First-principles data

Rh3Sn (space group Pm-3m)
functional: PBEsol
volume: 15 Å³/atom

Ga2SnBi2 (space group I4/mmm)
functional: PBEsol+D3
volume: 25 Å³/atom

full-Heusler CrCo2In
functional: r²SCAN
volume: 13 Å³/atom

Fe3AlSiGe (space group P4/mmm), 1 + 1 superlattice
functional: r²SCAN
volume: 11 Å³/atom

Nb2IrPtSi2 (space group Pmc2_1), 1 + 1 superlattice
functional: r²SCAN+rVV10+SOC
volume: 15 Å³/atom

TaNi2Pd (space group Pmmn)
functional: r²SCAN
volume: 13 Å³/atom

CuAlBr4 (space group I-4)
functional: PBEsol
volume: 29 Å³/atom
measured: CuAlBr4 (P-42c): volume 29.04 Å³/atom (293 K, diffraction)

cubic CaF2
functional: r²SCAN
volume: 13 Å³/atom
measured: volume 13.59 Å³/atom (diffraction)

Nb2Cr3Co (space group R-3m)
functional: MACE-MPA-0 (machine-learned potential)
volume: 14 Å³/atom

AuAlZn (space group P4/mmm), 4 + 4 superlattice
functional: optPBE-vdW
volume: 19 Å³/atom

Ti3S (space group Cmcm)
functional: r²SCAN
volume: 15 Å³/atom

MgCdTe2 (space group P-3m1), 1 + 1 superlattice
functional: SG4
volume: 26 Å³/atom